GGA-PBEsol predicts that the (11$\bar{2}$0) face of ordered NaLiTe$_{0.5}$Se$_{0.5}$ [R3m] (11.8-Å-thick slab) has an IP of 4.61 eV.
HSE06+D3(BJ)-ATM gives the (11-20) surface of LaY4N5 [R-3m] (3.5 Å film) an IP of 2.96 eV.
DFT-LDA predicts that an isolated sheet of ZnGeBr$_6$ [R3] (5 monolayers) (remark: doubtful) has an IP of 7.10 eV.
r²SCAN+rVV10 predicts that an isolated sheet of TiSn$_2$S$_4$Se$_2$ [Cm] (1-layer-thick film) (remark: doubtful) has an IP of 6.39 eV.
HSE06 hybrid DFT gives an isolated sheet of 3R-molybdenum disulphide (3 monolayers) (remark: doubtful) an IP of 5.82 eV. Experimentally, MoS2 (2H monolayer, P63/mmc) has an ionisation energy of 6.02 eV (monolayer, UPS).
revPBE gives the (100) face of ordered Ga$_{0.8}$Al$_{0.2}$P [Imm2] (7.8-Å-thick slab) an IP of 5.42 eV.
r2SCAN meta-GGA gives an isolated sheet of Mo$_3$S$_4$Se$_2$ [Cm] (2 monolayers) (remark: doubtful) an IP of 4.93 eV.
GGA-PBEsol predicts that the (11$\bar{2}$0) face of HfSiC$_2$ [P3m1] (8.2-Å-thick slab) has an IP of 3.70 eV.
r²SCAN+D3(BJ) predicts that an isolated sheet of 3R-molybdenum diselenide (2 monolayers) (remark: doubtful) has an IP of 5.27 eV.
rSCAN predicts that a (010) surface slab of ordered In$_{0.5}$Ga$_{0.5}$N (film thickness ~12 Å, plane indexed on the ordered lattice, Sc replacing the outermost In atoms) has an IP of 3.69 eV.
DFT-LDA predicts that an isolated sheet of romarchite (stannous oxide) (2 monolayers) has an IP of 4.53 eV. As measured, SnO (P4/nmm) has an ionisation energy of 4.65 eV (film, p-type, measured in air, photoelectron spectroscopy in air).
r2SCAN meta-GGA gives the (0001) face of ordered Si$_{0.5}$Sn$_{0.5}$ [P$\bar{6}$m2] (H-capped slab of thickness 13.9 Å) an IP of 4.50 eV.